Calculated properties

formula  space group  system  theory  result  experiment
beta-mercury sulfide  -  -  DFT (PBEsol)  mean atomic volume 26 Å³ per atom  volume 25.05 Å³/atom (diffraction)
hcp indium (0001)  P6₃/mmc, no. 194  7.9 Å film  DFT (r2SCAN)  E_surf 0.3 J/m²  In (phase not stated): mean surface energy 0.674 J/m² (high temperature, printed temperature unit doubtful)